RbKNa2MgZn3P4 [Cm]
functional: PET-OMAD-S (machine-learned potential)
bulk modulus: 29 GPa

Ga2Mg3Rh [Immm, #71], under uniaxial strain of -2% in the [100] direction
functional: DFT-HSE06
remark: doubtful: it relaxed to a cell whose proportions differ from the given one's by over 8%
calculated band gap: 0.00 eV

AsClSe [R3m, #160]
functional: DD-PBE0
calculated smallest direct gap: 1.629 eV

Rb2NaGaI4 [P2/m]
functional: DFT-PBEsol
volume: 40.3 Å³/atom

3R-GaSe, under uniaxial strain of +1% in the [1-100] direction
functional: rVV10
lowest optical phonon at the zone centre (negative if imaginary): 54.39 cm⁻¹

Cs4Bi3SbN4 [Cm]
functional: DFT-HSE06
remark: doubtful: it relaxed to a cell whose proportions differ from the given one's by over 8%
formation energy: -0.22 eV/atom

NaCl-type LaSb
functional: DFT (LDA)
volume: 32.8 Å³/atom
observed: volume 34.35 Å³/atom (diffraction)

Ca2CoRh3 [R-3m, #166]
functional: DFT-PBEsol
formation energy: -0.27 eV/atom

ZnAl4As4S [R3m]
functional: DFT-PBEsol
volume: 22.2 Å³/atom

AlCInTi2 [P4/mmm, #123], lattice parameters set to Sc2InAlC values
functional: rMS-RPBEl
density of states within about 0.2 eV of the Fermi level: 0.957 states/eV per atom

MoS6SnW [Cm, #8], under uniaxial strain of +2% in the [010] direction
functional: DD-PBE0
calculated smallest direct gap: 0.799 eV

Mo2BGa [P63/mmc]
functional: SG4
density of states within about 0.2 eV of the Fermi level: 0.539 states/eV per atom